Nb2WMo2 [No. 166], (0001) facet, 13.8 Å film
functional: r2SCAN meta-GGA
work function: 3.83 eV

Hf2CuAl3 [No. 8], (010) facet, 6.4 Å film
functional: DFT (PBEsol)
work function: 4.47 eV

HfZrTaSe6 [Cm], sheet, 2 layers
functional: DFT-LDA
work function: 5.30 eV

Ti2CSi [No. 26], (010) facet, 9.4 Å film
functional: RPBE
work function: 4.13 eV

Heusler TiFe2Sn [No. 225], (110) facet, 4.2 Å film
functional: DFT (PBE)
remark: doubtful
work function: 4.05 eV

NbW3Te2S2Se4, atomically thin sheet
functional: DFT (PBEsol)
work function: 5.30 eV

Mg3Cd [No. 194], (0001) facet, 5.1 Å film
functional: DFT (PBEsol)
work function: 3.83 eV

Ta4V [No. 69], (010) facet, 6.9 Å film
functional: DFT (PBE)
work function: 4.32 eV

TiMo2 [No. 69], (001) facet, 6.6 Å film
functional: DFT (PBEsol)
work function: 4.90 eV

Ta2PdS6 [No. 12], atomically thin sheet, 1 layer
functional: PBE+D3(BJ)
work function: 5.48 eV

ZrS [No. 129], (110) facet, 7.7 Å film
functional: RPBE
work function: 2.77 eV

La2Ni2In [No. 127], (100) facet, 11.3 Å film
functional: DFT (PBEsol)
work function: 2.72 eV

TaTiSi2, (100)-oriented film, about 10 Å thick (on the ordered crystal's own axes), with Nb for the outermost Ti
functional: PBE+rVV10L
work function: 4.17 eV

Ag2NiSn [Pmn21], (100) surface, 9.1 Å film
functional: r2SCAN meta-GGA
work function: 4.54 eV

rhombohedral GeSe, atomically thin sheet, 3 layers
functional: DFT (PBE)
remark: doubtful
work function: 3.60 eV
measured: GeSe (Pnma): work function = 5.27 eV (photoemission)

NaMo3S3 [P63/m], (0001) surface, 11.1 Å film
functional: WC
work function: 4.53 eV

Sr, (311) film, about 8 Å thick
functional: DFT (PBEsol)
work function: 2.53 eV

TiO2, (100)-oriented film, about 14 Å thick, with Se for the outermost O
functional: DFT-LDA
work function: 5.61 eV

SnSiS2Te2 [Pm], sheet, 2 layers
functional: PBE+D3(BJ)
remark: doubtful
work function: 5.19 eV

YNi2B2C [No. 139], (100) facet, 5.3 Å film
functional: DFT (PBE)
work function: 4.05 eV

HfTi2N3 [No. 71], (010) facet, 6.5 Å film
functional: DFT (PBE)
work function: 2.66 eV

WMo, (100)-oriented film, about 8 Å thick, with Ta for the outermost Mo
functional: DFT (PBE)
work function: 4.02 eV

CuAlTe2 [No. 166], (11-20) facet, 5.9 Å film
functional: r2SCAN meta-GGA
work function: 4.54 eV

CuZr2 [No. 139], (001) facet, 11.0 Å film
functional: r2SCAN meta-GGA
work function: 3.85 eV